{"formula": "Y3Sc2Al2N7", "sg": "#166", "xc": "r2SCAN", "cell parameter a [Å]": 3.234, "c-axis lattice parameter [Å]": 55.02}
{"formula": "Rh3Ga5", "sg": "#2", "case": "Ge_Ga center (site 3 of 5), 1 in 20", "xc": "r2SCAN", "cell parameter a [Å]": 4.981, "b-axis length [Å]": 6.637, "c-axis lattice parameter [Å]": 7.907, "average bond length at the dopant site (8 nearest neighbors) [Å]": 2.608, "relative change in mean atomic volume [%]": 0.275}
{"formula": "Sc5Pt4Sn", "sg": "P4/mmm", "xc": "r2SCAN", "cell parameter a [Å]": 3.282, "c-axis lattice parameter [Å]": 17.46}
{"formula": "Ti10Sn7", "sg": "#162", "xc": "r2SCAN", "cell parameter a [Å]": 8.196, "c-axis lattice parameter [Å]": 5.580, "mass density [g/cc]": 6.699, "average nearest-neighbor distance [Å]": 2.754, "smallest interatomic separation [Å]": 2.678}
{"formula": "monazite-type SrSeO4", "xc": "HSE06", "cell parameter a [Å]": 6.910, "b-axis length [Å]": 7.390, "c-axis lattice parameter [Å]": 8.674, "∠(a, c) of the conventional cell [°]": 126.7, "experimental value": "b = 7.34 Å (single crystal, single-crystal X-ray diffraction, on the paper's own axes)"}
{"formula": "BaNbP2O8", "sg": "#164", "xc": "r2SCAN", "cell parameter a [Å]": 5.251, "c-axis lattice parameter [Å]": 7.422}
{"formula": "Ag2CdSiS4", "sg": "Pmn21", "case": "Pd substituting for Cd, 1 in 4", "xc": "HSE06", "cell parameter a [Å]": 7.763, "b-axis length [Å]": 6.910, "c-axis lattice parameter [Å]": 6.632, "average bond length at the dopant site (4 nearest neighbors) [Å]": 2.507, "relative change in mean atomic volume [%]": -1.258}
{"formula": "Ta2CoAl3", "sg": "R-3m", "case": "W substituting for Ta, 1 in 8", "xc": "r2SCAN", "cell parameter a [Å]": 5.053, "c-axis lattice parameter [Å]": 11.72, "average bond length at the dopant site (16 nearest neighbors) [Å]": 2.929, "relative change in mean atomic volume [%]": -0.909}
{"formula": "ScIr2Ga4", "sg": "#166", "case": "Si_Ga center (10-fold site), 1 in 16", "xc": "r2SCAN", "cell parameter a [Å]": 4.306, "c-axis lattice parameter [Å]": 20.86, "average bond length at the dopant site (10 nearest neighbors) [Å]": 2.730, "relative change in mean atomic volume [%]": -0.506}
{"formula": "Co2PtCu2", "sg": "#12", "case": "Ag_Cu center, 1 in 14", "xc": "r2SCAN", "remark": "doubtful: the cells may differ in a second way, such as a distortion that only some of them made, so their differences needn't come from the stated change", "cell parameter a [Å]": 4.408, "b-axis length [Å]": 13.15, "c-axis lattice parameter [Å]": 2.682, "average bond length at the dopant site (12 nearest neighbors) [Å]": 2.697, "relative change in mean atomic volume [%]": 1.616}
{"formula": "La2MoO6", "sg": "I41/acd", "case": "Fe substituting for Mo, 1 in 4", "xc": "PBEsol", "cell parameter a [Å]": 5.756, "c-axis lattice parameter [Å]": 31.50, "average bond length at the dopant site (4 nearest neighbors) [Å]": 1.668, "relative change in mean atomic volume [%]": -0.629}
{"formula": "orthorhombic BaSi2", "case": "Re_Si center (site 2 of 3), 1 in 16", "xc": "r2SCAN", "cell parameter a [Å]": 8.862, "b-axis length [Å]": 6.808, "c-axis lattice parameter [Å]": 11.64, "average bond length at the dopant site (3 nearest neighbors) [Å]": 2.555, "relative change in mean atomic volume [%]": -0.983}
{"formula": "filled skutterudite EuFe4P12", "case": "Cr_Fe center, 1 in 8", "xc": "PBEsol", "cell parameter a [Å]": 7.758, "average bond length at the dopant site (6 nearest neighbors) [Å]": 2.335, "relative change in mean atomic volume [%]": 1.613}
{"formula": "CoNiGe4", "sg": "Fmmm", "xc": "PBEsol", "cell parameter a [Å]": 8.092, "b-axis length [Å]": 8.101, "c-axis lattice parameter [Å]": 10.19}
{"formula": "hexagonal CdSe", "case": "Ti_Cd center, 25% Ti", "xc": "r2SCAN", "cell parameter a [Å]": 4.327, "c-axis lattice parameter [Å]": 7.019, "average bond length at the dopant site (4 nearest neighbors) [Å]": 2.606, "relative change in mean atomic volume [%]": -1.407}
{"formula": "Ca2Pt4AgGa3", "sg": "#115", "xc": "r2SCAN", "cell parameter a [Å]": 4.102, "c-axis lattice parameter [Å]": 11.22}